## rhombohedral SnP2S6 in R3
HSEsol results
a-axis lattice constant: 5.986 Å
c: 20.150 Å
expt.: a = 5.999, c = 19.424 Å (layered rhombohedral R3, hexagonal setting)

## Bi4Si3O12 in I-43d
SCAN results
a-axis lattice constant: 10.281 Å
expt.: a = 10.3 Å (eulytite, neutron diffraction)